Calculated properties

Q: What does PET-OMAD-S+D3(BJ) (machine-learned potential) give for HfSnS2Se2 (space group Pm) (remark: without LO-TO splitting)?
A: The highest-frequency Γ mode without LO–TO splitting is 315 cm^-1.

Q: What does PBEsol give for Ca3WO6 (space group R-3) (at 8 GPa) (remark: without LO-TO splitting)?
A: The highest-frequency Γ mode without LO–TO splitting is 835 cm^-1.
Experiment gives Ca3WO6 (P21/c) at ambient pressure a highest zone-centre phonon of 810 cm⁻¹ (polycrystal, Raman).